Task: estimate the PET-MAD-S 1.6 (machine-learned potential) result for Y2Au2Hg3 (C2/m, monoclinic).
Answer: volume 23 Å^3/atom

Q: What does DFT-LDA give for Nb4RuRhAl6 (P-3m1, trigonal)?
A: The volume is 15 Å^3/atom.

Task: estimate the DFT (r2SCAN) result for Zn2PbGeAs4 (C2, monoclinic).
Answer: volume 25 Å^3/atom

Q: What does hybrid DFT (HSE06) give for CaAsP2 (P-1)?
A: The volume is 21 Å^3/atom.

Q: What does EAM (force field) give for Ag2Cu7Al3 (Imm2, orthorhombic)?
A: The volume is 14 Å^3/atom.

Q: What does PET-OMat-S (machine-learned potential) give for Ti4GeC2Bi (P-6m2, hexagonal)?
A: The volume is 15 Å^3/atom.

Q: What does hybrid DFT (HSE06) give for KAcCl4 (Fd-3m, cubic)?
A: The volume is 32 Å^3/atom.

Task: estimate the TM result for calcium zirconate (CaZrO3) (I4/mcm, tetragonal).
Answer: volume 13 Å^3/atom
Experiment gives CaZrO3 (Pm-3m) a volume of 12.99 Å³/atom (diffraction).

Q: What does DFT-LDA give for PdPb2 (I4/mcm)?
A: The volume is 22 Å^3/atom.
Measurements on PdPb2 (I4/mcm) find a volume of 22.95 Å³/atom (diffraction).

Task: estimate the hybrid DFT (HSE06) result for Cs2RuF2IBr3 (Fmm2, orthorhombic).
Answer: volume 36 Å^3/atom

Task: estimate the SevenNet-l3i5 (machine-learned potential) result for gadolinium aluminate perovskite.
Answer: volume 11 Å^3/atom
When it is measured, the volume is 10.38 Å³/atom (295 K, diffraction).

Task: estimate the hybrid DFT (HSE06) result for ZnCd3Se4 (Amm2, orthorhombic).
Answer: volume 29 Å^3/atom

Q: What does DFT-LDA give for CaPdO3 (Cmcm, orthorhombic)?
A: The volume is 11 Å^3/atom.

Task: estimate the PET-MAD-S 1.6 (machine-learned potential) result for Sc4Sn2N (I4/mmm).
Answer: volume 20 Å^3/atom

Q: What does DFT (r2SCAN) give for Cs2HfBr2Cl3I (Fmm2, orthorhombic)?
A: The volume is 37 Å^3/atom.

Q: What does hybrid DFT (HSE06) give for MnFe3Co2SnSi (P-4m2, tetragonal) (remark: doubtful: the cell isn't fully relaxed)?
A: The volume is 13 Å^3/atom.